First-principles data

Formula & Symmetry & Case & Method & Remark & Result & measured \\
\hline
CrO$_{12}$W$_{3}$ & Cm & - & HSE06 hybrid DFT & doubtful: the cell's symmetry or starting geometry may have kept it from a lower structure & theoretical smallest direct gap 2.458 eV & - \\
CsIF6 & R-3m & - & DFT-LDA & - & mean electron mass 1.20 m_e & - \\
ScHfZr6 & P-6m2 & - & PET-OMat-S (machine-learned potential) & - & elastic constant C44 38.41 GPa; Poisson's ratio (Hill average) 0.277; longitudinal speed of sound in a polycrystal 4.669 km/s; transverse speed of sound in a polycrystal 2.594 km/s; elastic Debye temperature 301.4 K & - \\
BiLiO$_{6}$Sc$_{2}$ & R3 & ordered R3 structure with 75% unlike-atom pairs & r2SCAN meta-GGA & - & volume 12.0 Å³/atom & - \\
Mo$_{2}$U & Cmcm & - & HSEsol & - & density of states within about 0.4 eV of the Fermi level 1.155 states/eV per atom & - \\
C$_{4}$H$_{12}$Cl$_{2}$CoN$_{20}$ & P4nc & at 8 GPa & HSE06 hybrid DFT & - & theoretical band gap 3.81 eV & - \\
AuGa$_{12}$PtSr$_{2}$ & I4/mmm & - & r2SCAN meta-GGA & - & density of states within about 0.4 eV of the Fermi level 0.264 states/eV per atom & - \\
BiGeNaTe$_{3}$ & P3m1 & uniaxially strained by +2% along [0001] & PET-OMat-S (machine-learned potential) & - & volume 32.1 Å³/atom & - \\
ordered CaLaSb$_{0.75}$As$_{0.25}$ & Amm2 & in the unit cell of Ba$_{4}$La$_{4}$Sb$_{3}$As & DFT (PBEsol) & - & mean distance to the nearest neighbour 3.356 Å; mean distance from the Ca site to its first shell of neighbours 3.780 Å & - \\
GeHfTi & P$\bar{6}$2m & uniaxially strained by -1% along [11$\bar{2}$0] & r2SCAN meta-GGA & - & lattice constant a 7.035 Å; lattice constant c 3.706 Å; density 9.430 g/cm³; mean distance to the nearest neighbour 2.666 Å; shortest distance from Ti to its first shell of neighbours 2.544 Å; longest distance from Ti to its first shell of neighbours 2.692 Å & - \\
Fe4Co4SiGe3 & P-1 & - & DFT (PBEsol) & - & volume 11.2 Å³/atom & - \\
LaSb & P4/mmm & - & optB86b-vdW & - & volume 30.5 Å³/atom & LaSb (Fm-3m): volume 34.35 Å³/atom (diffraction) \\